Calculated properties

Task: estimate the DFT-HSE06 result for NaTaO3 [P4/mbm, No. 127] (8 GPa).
Answer: computed bandgap 3.88 eV
When NaTaO3 (phase not stated) at ambient pressure is measured, the band gap is 4.0 eV (powder, NiO-loaded photocatalyst).

Task: estimate the DFT-r2SCAN result for TaMo [R-3m, No. 166].
Answer: computed bandgap 0.00 eV

Task: estimate the GW (G0W0@PBE) result for SiGe [Cm, No. 8] (1.5 GPa).
Answer: computed bandgap 0.92 eV
As measured, Si0.5Ge0.5 (alloy, amorphous) has an optical gap of 1.45 eV (film, hydrogenated a-Si,Ge:H, about 50 at.% Ge, glow discharge, Tauc plot).

Q: What does GW (G0W0@PBE) give for rutile (TiO2)?
A: The computed bandgap is 3.16 eV.
As measured, it has a band gap of 3.0 eV (rutile).

Q: What does DFT-PBE give for Mo6AlGa [Pm-3]?
A: The computed bandgap is 0.00 eV.

Task: estimate the DFT-r2SCAN result for YSe [Fm-3m, No. 225] (lattice fixed to that of YS).
Answer: computed bandgap 0.00 eV
As measured, unstrained YSe (Fm-3m) has a band gap of 0 eV (a metal, no gap).

Task: estimate the DFT-PBE result for Na2Sb2O3Se [Imm2, No. 44].
Answer: computed bandgap 1.06 eV

Q: What does LAK give for Ga4PN3 [P-43m, No. 215] (+2% (111) biaxial strain)?
A: The computed bandgap is 0.27 eV.

Q: What does HSE06@PBE give for SrMgHfZrO6 [Pmm2, No. 25] (2 GPa)?
A: The computed bandgap is 4.45 eV.

Q: What does BLYP give for La3YO6 [Pm, No. 6] (-1.5% (001) biaxial strain)?
A: The computed bandgap is 3.84 eV.

Task: estimate the r2SCAN+rVV10 result for Pt3SSe5 [P3m1, No. 156] (-1.5% (0001) biaxial strain).
Answer: computed bandgap 0.00 eV

Q: What does DFT-PBEsol give for Y3Sc2AlN6 [P3m1] (remark: doubtful: the gap is so narrow that the bands may be crossed or inverted)?
A: The computed bandgap is 0.02 eV.

Task: estimate the PW91 result for In3GaTe4 [I-42m, No. 121].
Answer: computed bandgap 0.00 eV

Q: What does DFT-r2SCAN give for SrZn2N2 [P2/m, No. 10] (-1.6% uniaxial deformation along [100])?
A: The computed bandgap is 0.00 eV.
Measurements on unstrained SrZn2N2 (P-3m1) find a band gap of 1.6 eV (powder).

Q: What does DFT-r2SCAN give for PdNiGe2 [Pmc21, No. 26] (-4.5% (001) biaxial strain)?
A: The computed bandgap is 0.00 eV.

Q: What does DFT-PBE give for ZrCS [C2/m, No. 12]?
A: The computed bandgap is 0.00 eV.